Sc5CoAu2 [Pbam] | r²SCAN | cell volume per atom: 20 Å^3/atom
Rh2AuBe3 [P4/mmm] | r²SCAN | cell volume per atom: 11 Å^3/atom
rock-salt potassium bromide [Fm-3m] | r2SCAN+rVV10 | cell volume per atom: 35 Å^3/atom; vs measured: volume 35.69 Å³/atom (diffraction)
BiCMg2Sc [P4/mmm] | r²SCAN | cell volume per atom: 18 Å^3/atom
CoHfTa [Ima2] | r²SCAN | cell volume per atom: 16 Å^3/atom
Al2Pd8S [C2/m] | r²SCAN | cell volume per atom: 15 Å^3/atom
Au4Sr3Zn4 [Immm] | r²SCAN | cell volume per atom: 23 Å^3/atom
CuPt2Si2Y [P-3m1] | r²SCAN | cell volume per atom: 17 Å^3/atom
NaO6Sr2W [P21/c] | r²SCAN | cell volume per atom: 14 Å^3/atom
NNbNiO [P4/nmm] | r²SCAN | cell volume per atom: 9 Å^3/atom
Ca2In3Zn [Cm] | r²SCAN | cell volume per atom: 25 Å^3/atom
Ta2NbGe6 [C222] | r²SCAN | cell volume per atom: 16 Å^3/atom
Ba3U2VS9 [P-3m1] | r2SCAN+rVV10 | cell volume per atom: 26 Å^3/atom
Al15Ge4Ni3 [Im-3m] | r²SCAN | cell volume per atom: 17 Å^3/atom
Mo7Ta3 [C2/m] | r²SCAN | cell volume per atom: 16 Å^3/atom
Br6La4Si [Pbam] | r2SCAN+rVV10 | cell volume per atom: 39 Å^3/atom
Al4Au3Sr [P4/mmm] | r²SCAN | cell volume per atom: 20 Å^3/atom
AgNaSe3Te [P21/m] | r2SCAN+rVV10 | cell volume per atom: 26 Å^3/atom
CoSbTe3 [Pnma] | r2SCAN+rVV10 | cell volume per atom: 26 Å^3/atom
RbCuI2Br6 [P-1] | r2SCAN+rVV10 | cell volume per atom: 35 Å^3/atom
Cr3Fe [Pm-3n] | r²SCAN | cell volume per atom: 12 Å^3/atom
Au4Ga2SnSr [R-3m] | r²SCAN | cell volume per atom: 22 Å^3/atom
S24Ti13 [P-1] | r²SCAN | cell volume per atom: 19 Å^3/atom
Zr4AuC2Bi [P-6m2] | r²SCAN | cell volume per atom: 18 Å^3/atom
La2Cl5 [P21/m] | r2SCAN+rVV10 | cell volume per atom: 28 Å^3/atom
Sr2RhZn3Sn4 [P-4m2] | r²SCAN | cell volume per atom: 24 Å^3/atom
HfMgZn3 [Cmcm] | r²SCAN | cell volume per atom: 17 Å^3/atom
CuGaMnTe4 [P4122] | r2SCAN+rVV10 | cell volume per atom: 26 Å^3/atom
La4RuSn [C2/c] | r²SCAN | cell volume per atom: 32 Å^3/atom
Br3H2K3 [C2/m] | r2SCAN+rVV10 | cell volume per atom: 31 Å^3/atom
O4PmPu [R-3m] | r²SCAN | cell volume per atom: 13 Å^3/atom
Cu2MgZn3 [P63/mmc] | r²SCAN | cell volume per atom: 14 Å^3/atom